TiHfCO [R3m, rhombohedral]
functional: GGA-PBEsol
lowest ω_opt(Γ) (< 0 if imaginary): 198.8 cm^-1

Mn-Cd compound MnCd [Pm-3m, cubic]
functional: revTPSS
remark: doubtful: it includes the strain energy of another functional's geometry
heat of formation: 0.3 eV/atom

Li2CrO2F [C2/m, monoclinic]
functional: PBE+U
highest spin moment of any atom: 2.900 μB

Li3P [P6/mmm]
functional: PET-OMAD-S+D3(BJ) (machine-learned potential)
volume: 18 Å3/atom
lab value: Li3P (P63/mmc): volume 14.63 Å³/atom (167 K, diffraction)